DFT results

1. Ag2AuSn (space group P3m1), Cd substituting for Ag (next to 9 Ag and 3 Sn), 25% Cd: PBEsol+SOC DOS within ~0.4 eV of E_F 0.331 states/eV per atom
2. w-AlN (101̄0), film thickness 13.5 Å: HSE06+D3(BJ)-ATM calculated energy gap 3.94 eV [experiment: bulk AlN (wurtzite, P63mc): band gap 5.9 eV (300 K)]
3. MoW₂S₅Se, isolated sheet: WC (remark: doubtful) conduction band minimum below the vacuum level 4.26 eV
4. TiPdSi2 (space group P21/m): GGA-PBE calculated energy gap 0.00 eV
5. NbTa₂C₃ (001) (space group Immm), film thickness 14.3 Å: DFT-LDA DOS within ~0.2 eV of E_F 0.434 states/eV per atom
6. alpha-TeO₂: HSE calculated direct gap E_g,dir 4.200 eV [experiment: smallest direct gap 3.79 eV (alpha-TeO2 (paratellurite), powder, diffuse reflectance spectroscopy)]
7. AlOCl (space group Pmmn), sheet, 3 layers: PBE+D3(BJ) IP 7.87 eV
8. PtHfSi (001) (space group Pnma), film thickness 15.0 Å: vdW-DF2 (remark: doubtful: it includes the strain energy of another functional's geometry) E_surf 1.81 J/m^2